First-principles data

| formula | space group | case | functional | volume [Å³ per atom] | measured |
|---|---|---|---|---|---|
| 2H-SiC | P6$_3$mc | biaxial ε$_∥$ = -0.5%, (0001) plane | DFT-LDA | 10.0 | unstrained SiC (P63mc): volume 10.34 Å³/atom (diffraction) |